Calculated properties

| crystal | space group | system | theory | B_0 [GPa] | measured |
|---|---|---|---|---|---|
| Ag12Sn3Sb | Pmm2, orthorhombic | - | PET-OMat-S (machine-learned potential) | 74 | - |
| YSc2In2N5 | Cmcm, orthorhombic | - | SevenNet-l3i5 (machine-learned potential) | 165 | - |
| PbCdSeTe | R3m, rhombohedral | - | MACE-MPA-0 (machine-learned potential) | 38 | - |
| Mn | Im-3m, cubic | - | rev-vdW-DF2 | 237 | Mn (I-43m): bulk modulus = 131 GPa (powder, X-ray diffraction in a diamond anvil cell to 42 GPa) |
| Al4SbAs2P | P-42m, tetragonal | - | GFN1-xTB (tight binding) | 70 | - |
| ordered Ga0.5Al0.5As | P3m1, trigonal | - | GGA-PBEsol | 71 | - |
| Li2F | P-3m1, trigonal | - | SevenNet-0 (machine-learned potential) | 40 | - |
| KSb2 | Fd-3m, cubic | on the lattice of KBi2 | MACE-MPA-0 (machine-learned potential) | 17 | - |
| rock salt SnTe | - | - | AM05 | 45 | bulk modulus = 43.5 GPa (cubic, 300 K) |
| CaGe2 | I4/mmm | - | GGA-PBEsol | 56 | - |
| YHfC2 | R-3m, rhombohedral | - | PET-MAD-S 1.6 (machine-learned potential) | 145 | - |
| Pb3C2Ge | Cm, monoclinic | - | PET-OMat-S (machine-learned potential) | 58 | - |
| Cd6S5Se | P3m1, trigonal | - | GGA-PBEsol | 60 | - |
| Cu3Au-type TaIr3 | - | - | GGA-PBE | 334 | - |
| LiCaHgAl | F-43m, cubic | - | SevenNet-l3i5 (machine-learned potential) | 42 | - |
| wurtzite HgTe | - | on the lattice of CdTe | PET-OMAD-S (machine-learned potential) | 41 | unstrained HgTe (zincblende, F-43m): bulk modulus = 43 GPa |
| CdHfSi2O7 | C2 | - | MACE-MPA-0 (machine-learned potential) | 143 | - |
| Cd2TiGeO6 | R3 | - | MACE-MPA-0 (machine-learned potential) | 144 | - |
| CrMoN2 | P-3m1, trigonal | - | PET-OMat-S (machine-learned potential) | 269 | - |
| CaTiGa4 | P6/mmm, hexagonal | - | PET-OMat-S (machine-learned potential) | 60 | - |
| YCu2InO4 | P-3m1, trigonal | - | MACE-MPA-0 (machine-learned potential) | 113 | - |
| zinc blende HfC | F-43m, cubic | - | GGA-PBEsol | 164 | HfC (Fm-3m): bulk modulus = 241 GPa (298 K) |
| BaMgSe2 | R-3m | - | GGA-PBE | 45 | - |
| LaS | Fm-3m, cubic | on the lattice of LaSe | GGA-PBE | 47 | unstrained LaS (Fm-3m): bulk modulus = 89 GPa (powder, synchrotron X-ray diffraction in a diamond anvil cell) |